GGA-PBEsol run on Mg1 O3 Zn2 (C2/m), -0.8% [100] uniaxial strain finished: lattice constant a = 15.49 Å, cell parameter along the b axis = 3.016 Å, lattice constant c = 5.210 Å, crystallographic density D_x = 5.863 g/cm3, ⟨d_NN⟩ = 2.110 Å, shortest center-to-vertex distance in the Mg coordination polyhedron = 2.098 Å
r²SCAN run on Hf1 Sr1 Zn2 (P4/mmm), -1% [001] uniaxial strain finished: DOS near E_F (about ±0.2 eV) = 0.475 states/eV per atom
PW91 run on fluorite-type SiO2 finished: cell volume per atom = 8.0 Å3/atom [lab value: SiO2 (P3221): volume 12.56 Å³/atom (298 K, diffraction)]
GGA-PBEsol run on K1 O6 Sc1 Ti2 (Pmm2) finished: cell volume per atom = 12.3 Å3/atom
MACE-MPA-0 (machine-learned potential) run on Al2 As1 P1 (F-43m) finished: K_0 = 91 GPa
PET-MAD-S 1.6 (machine-learned potential) run on Ge1 Si1 (Cm) finished: cell volume per atom = 21.4 Å3/atom
r2SCAN+rVV10 run on Bi1 Mn1 Sb1 Te4, 2D sheet (remark: doubtful) finished: average electron effective mass = 0.24 m_e
HSE06 run on Al2 As5 B2 In4 Sb3 (Pm) (remark: doubtful: the step to a band edge, which was taken from another method's bands, may not hold here) finished: calculated minimum direct band gap = 0.260 eV
HSE06 run on Mg2 S1 Se1 (P-4m2) finished: calculated minimum direct band gap = 3.850 eV
GGA-PBE run on InBSbAs (R3m) finished: cell volume per atom = 21.8 Å3/atom
vdW-DF2 run on orthorhombic Ba2LaCu3O7, 5 GPa finished: DOS near E_F (about ±0.4 eV) = 0.322 states/eV per atom
r²SCAN run on PbZn2PSb (P4mm), at 2 GPa finished: cell volume per atom = 24.5 Å3/atom
r²SCAN run on Ca2 Fe1 Nb1 O6 (P4/mmm) finished: magnetic moment per atom = 0.44 μB/atom
PET-OMat-S+D3(BJ) (machine-learned potential) run on NbF5 (I4/m), on the lattice of BiF5 finished: elastic stiffness constant C44 = 12.66 GPa, Voigt-Reuss-Hill Poisson ratio ν_VRH = 0.176
CHGNet 0.3.0 (machine-learned potential) run on Cs2SnF6 (P-3m1) finished: G_H = 7.22 GPa, aggregate Young's modulus Y (VRH) = 19.32 GPa, elastic stiffness constant C11 = 31.31 GPa, elastic stiffness constant C12 = 15.39 GPa, elastic stiffness constant C13 = 14.31 GPa, elastic stiffness constant C33 = 28.22 GPa
r²SCAN run on O6 Pb1 Sr2 Ti1 (Amm2) (remark: doubtful) finished: directionally averaged hole effective mass (harmonic mean) = 0.777 m_e
GGA-PBEsol run on beta-Sn (I4_1/amd), -2% biaxial strain parallel to (001) (remark: without LO-TO splitting) finished: highest-frequency Γ mode without LO–TO splitting = 147 cm-1 [lab value: Sn (β-Sn, I41/amd): highest zone-centre phonon 126.6 cm⁻¹ (Γ5 mode, zero-pressure value of fit to pressure data, Raman spectroscopy)]
PBE+U run on Bi1 Ni1 O6 W1 (C2/m) finished: largest local magnetic moment (spin contribution) = 1.750 μ_B
GGA-PBEsol run on Al1 La1 O3 (I4/mcm) finished: lattice constant a = 5.329 Å, lattice constant c = 7.593 Å, crystallographic density D_x = 6.588 g/cm3, ⟨d_NN⟩ = 2.022 Å [lab value: Al1 La1 O3 (perovskite, R-3c): density 6.532 g/cm³ (from unit-cell volume)]
PBEsol+D3(BJ) run on ZnSnO3 (R32), +2.4% biaxial strain in the (0001) plane, other dimensions held finished: calculated E_gap = 0.61 eV [lab value: unstrained ZnSnO3 (R-3): optical gap 3.7 eV (at an unstated temperature, by optical absorption)]
r²SCAN run on Ag2 Cl1 H1 (R-3m) finished: formation energy = -0.13 eV atom⁻¹
r²SCAN run on Mo1 N3 Ta1 W1 (R3), ε_biax = +1.5% in the (0001) plane, all other strains zero finished: calculated E_gap = 0.00 eV
GGA-PBEsol run on B2 Hf1 Ti1 (Pmc2_1), uniaxially strained by +2% along [100], zero transverse strain finished: calculated E_gap = 0.00 eV
r²SCAN run on Ge1 Ni8 Si3 (Pm), -1.2% [001] uniaxial strain finished: DOS near E_F (about ±0.4 eV) = 0.401 states/eV per atom